First-principles data

Cl12ReTe2 in P-1, -2.4% [001] uniaxial strain
functional: r²SCAN+rVV10
magnetic moment: 0.20 μB per atom

MnPdS3Se in Cm
functional: DFT (LDA)
magnetic moment: 0.45 μB per atom

Co13Rh3 in Cmm2, +2% (010) biaxial strain
functional: DFT-PBEsol
magnetic moment: 1.40 μB per atom

Br6FeNaRb2 in Immm, 120° magnetic spiral
functional: DFT-PBEsol
magnetic moment: 0.00 μB per atom

L10 CoPt in P4/mmm, -0.75% (001) biaxial strain
functional: WC
magnetic moment: 1.08 μB per atom
measured: unstrained CoPt (P4/mmm): net moment = 1.2 μB/atom

Co2PdPtSn2 in P3m1
functional: DFT-r2SCAN
magnetic moment: 0.50 μB per atom

CoPd3Ti8 in P4/mmm, +3% biaxial (110) strain at constant perpendicular cell length
functional: DFT-PBEsol
magnetic moment: 0.04 μB per atom

Ruddlesden–Popper potassium tetrafluoronickelate
functional: DFT-r2SCAN
remark: not the ground state
magnetic moment: 0.29 μB per atom

AlNi2Pt3 in Cmmm
functional: DFT-r2SCAN
magnetic moment: 0.36 μB per atom

HfMnAu6 in C2/m, +2.4% uniaxial strain along [010]
functional: DFT-r2SCAN
magnetic moment: 0.57 μB per atom

CuMnS2 in P63/mmc
functional: DFT-HSE06
magnetic moment: 0.50 μB per atom

O8SnV3 in P2
functional: DFT-PBEsol
magnetic moment: 0.25 μB per atom